DFT results

zinc-blende CdO, +1.5% (001) biaxial strain by WC (remark: without LO-TO splitting) => highest zone-center phonon 342 cm-1 [observed: unstrained CdO (rocksalt, Fm-3m): highest zone-centre phonon 262 cm⁻¹ (infrared measurements)]